Calculated properties

| crystal | space group | system | theory | result | expt. |
|---|---|---|---|---|---|
| tetragonal CaHfO₂S | P4/mmm | pressure: 6 GPa | PBE0@PBE | calculated E_g (direct) 4.826 eV | - |
| tetragonal Ba₂RuPbO₆ | P4/mmm | [100] axis strained uniaxially by +2.4% | DFT-PBEsol | c 8.371 Å; calculated density 7.601 g cm⁻³; average nearest-neighbour interatomic distance 2.195 Å; minimum first-shell coordination distance d_min of Ba 2.864 Å; longest center-to-vertex distance in the Ba coordination polyhedron 3.074 Å; ⟨ε_⊥⟩ -0.569 % | - |
| triclinic Li₄AlGa₃O₈ | P1 | under biaxial strain of +1.2% in the (001) plane | HSE06@PBE | calculated E_g 5.41 eV | - |
| Ba2In2O5 | Ima2 | - | PBE+D3 | volume 17.8 Å3/atom | volume = 16.97 Å³/atom (diffraction) |